Calculated properties

NiCuPt$_2$Zr$_8$ (space group I4/mmm) by r2SCAN+rVV10 => mean density of states in a window of roughly ±0.4 eV centred on E$_F$ 0.698 states/eV per atom, energy of mixing ΔE$_{mix}$ (reference states: Zr$_4$PtCu and Zr$_4$PtNi, both in space group P4/mmm) 6.112 meV/atom
Ca$_2$SrBa$_3$S$_6$ (space group Cm) by HSE06 => calculated E$_g$ (direct) 3.329 eV
In3Ga2AsSb4 (space group R3m) by optB88-vdW => heat of formation -0.1 eV atom⁻¹
SnPb$_4$Te$_5$ (space group R$\bar{3}$m) by HISS+SOC => calculated E$_g$ (direct) 0.203 eV; vs expt.: Pb0.8Sn0.2Te (alloy, Fm-3m): band gap 0.21 eV (300 K, p-type, near-surface region, from extrapolation of capacitance curve, electrolyte capacitance-voltage)
Ir4Cu (space group I4/m) by PET-OMat-S (machine-learned potential) => Hill shear modulus 136.5 GPa, E$_{Hill}$ 352.8 GPa, second-order elastic constant C$_{11}$ 430.4 GPa, second-order elastic constant C$_{12}$ 211.2 GPa, second-order elastic constant C$_{13}$ 210.6 GPa, second-order elastic constant C$_{33}$ 426.5 GPa
Sn$_2$In$_3$AlS$_2$ (space group C2) by MACE-MPA-0 (machine-learned potential) => bulk modulus 46 GPa
Mg$_8$Te$_7$O (space group P3m1) by mBJ => effective mass of electrons 0.30 m0
PbSrNa$_2$Cl$_6$ (space group R3) by r²SCAN => effective mass of electrons 1.26 m0
HgCd$_5$Se$_3$Te$_3$ (space group P3m1) by LDA => heat of formation -0.4 eV atom⁻¹
AlB3P4 (space group R3m) by PET-MAD-S 1.6 (machine-learned potential) => atomic volume 14 Å³/atom
Ti3WAl2 (space group P-3m1) by HSE06 => heat of formation -0.4 eV atom⁻¹
Ag$_2$SrS$_2$ (space group I4$_1$/amd) by WC (remark: doubtful: it includes the strain energy of another functional's geometry) => heat of formation -0.9 eV atom⁻¹
Ga$_5$P$_3$Sb$_2$ (space group R3m), on the lattice of In5P3Sb2 by PBEsol (remark: without LO-TO splitting) => highest Γ-point phonon frequency 274 1/cm
ScHBrI (space group R3m) by r2SCAN+D3(BJ) => length of lattice vector a 3.698 Å, unit cell dimension c 21.76 Å, calculated density 4.886 g/cm3, average nearest-neighbor distance ⟨d$_{NN}$⟩ 2.497 Å, mean H–neighbor distance (3 nearest neighbors) 2.136 Å
AgPd$_4$Sr (space group F$\bar{4}$3m) by HISS => bulk modulus 97 GPa
Ca$_3$SiO (space group Imma) by PBEsol => atomic volume 20 Å³/atom; vs expt.: Ca3SiO (Pnma): volume 20.98 Å³/atom (diffraction)